Calculated properties

WCrS2Se2 (P3m1), neutral W-on-Cr antisite, 24-atom cell by LDA -> computed width of the largest electronic gap close to EF 0.202 eV, computed energy of the lowest unoccupied state relative to the highest occupied state 0.202 eV
β-Ga2O3 (C2/m), Hg substituting for Ga (4-fold site), 25% Hg by PBEsol -> computed width of the largest electronic gap close to EF 0.967 eV, computed energy of the lowest unoccupied state relative to the highest occupied state 0.000 eV; vs experiment: undoped Ga2O3 (C2/m): band gap = 4.8 eV (approximate)
alpha-cristobalite GeO2 (P41212) by RPBE -> computed width of the largest electronic gap close to EF 3.582 eV, computed energy of the lowest unoccupied state relative to the highest occupied state 3.582 eV; vs experiment: GeO2 (amorphous): optical gap = 5.63 eV
CdH2O2 (P-3m1), neutral O vacancy, 30-atom cell by SCAN -> computed width of the largest electronic gap close to EF 2.940 eV, computed energy of the lowest unoccupied state relative to the highest occupied state 2.940 eV; vs experiment: CdH2O2 (P-3m1): band gap = 4.45 eV (nanostructure, 40 nm, optical absorption)
trigonal As5In6P (P3m1) by PBE0 -> computed width of the largest electronic gap close to EF 1.106 eV, computed energy of the lowest unoccupied state relative to the highest occupied state 1.106 eV
monoclinic Ge4Si (C2/m) by r2SCANh -> computed width of the largest electronic gap close to EF 1.231 eV, computed energy of the lowest unoccupied state relative to the highest occupied state 1.231 eV; vs experiment: Ge0.8Si0.2 (alloy, Fd-3m): band gap = 0.86 eV (single crystal)
WMo3Se8 (Pmm2), neutral Se vacancy (site 3 of 4), 24-atom cell by PBE+D3(BJ) -> computed width of the largest electronic gap close to EF 0.228 eV, computed energy of the lowest unoccupied state relative to the highest occupied state 0.228 eV
trigonal MoSe2Te2W (P3m1), arsenic replacing tellurium (As_Te) (next to 3 Mo), 1 in 8 by PBE -> computed width of the largest electronic gap close to EF 0.367 eV, computed energy of the lowest unoccupied state relative to the highest occupied state 0.000 eV
KBBF (BBe2F2KO3), germanium replacing boron (Ge_B), 1 in 4 by mBJ (remark: doubtful) -> computed width of the largest electronic gap close to EF 4.783 eV; vs experiment: undoped BBe2F2KO3 (R32): optical gap = 8.45 eV (UV absorption edge)
trigonal SSeSn (P-3m1), under -0.8% of biaxial strain in the (0001) plane (on the ordered crystal's own axes) by HSE06 -> computed width of the largest electronic gap close to EF 1.505 eV, computed energy of the lowest unoccupied state relative to the highest occupied state 1.505 eV; vs experiment: SSeSn (alloy, P-3m1): band gap = 1.59 eV (nanostructure, diffuse reflectance)
kyawthuite (BiSbO4) (C2/c), neutral Sb-on-Bi antisite, 36-atom cell by HSE06@PBE -> computed width of the largest electronic gap close to EF 3.877 eV, computed energy of the lowest unoccupied state relative to the highest occupied state 3.877 eV
HfOS (P213) by HSE06@PBE -> computed width of the largest electronic gap close to EF 4.065 eV, computed energy of the lowest unoccupied state relative to the highest occupied state 4.065 eV
monoclinic NbO8TaY2 (C2), scandium replacing yttrium (Sc_Y) (site 1 of 2), 1 in 4 by AM05 -> computed width of the largest electronic gap close to EF 3.524 eV, computed energy of the lowest unoccupied state relative to the highest occupied state 3.524 eV
wurtzite OZn, fluorine replacing oxygen (F_O), 1 in 18 by PBEsol -> computed width of the largest electronic gap close to EF 0.639 eV, computed energy of the lowest unoccupied state relative to the highest occupied state 0.000 eV; vs experiment: undoped OZn (P63mc): band gap = 3.44 eV (0 K, direct)
cubic CsH4Rb3 (Pm-3m) by r2SCAN -> computed width of the largest electronic gap close to EF 2.819 eV, computed energy of the lowest unoccupied state relative to the highest occupied state 2.819 eV
MoSSe (P-6m2) by r2SCAN+rVV10 -> computed width of the largest electronic gap close to EF 0.662 eV, computed energy of the lowest unoccupied state relative to the highest occupied state 0.662 eV; vs experiment: MoSSe (P3m1): optical gap = 1.78 eV (film, 1 layer, 0 K, photoluminescence of the neutral exciton)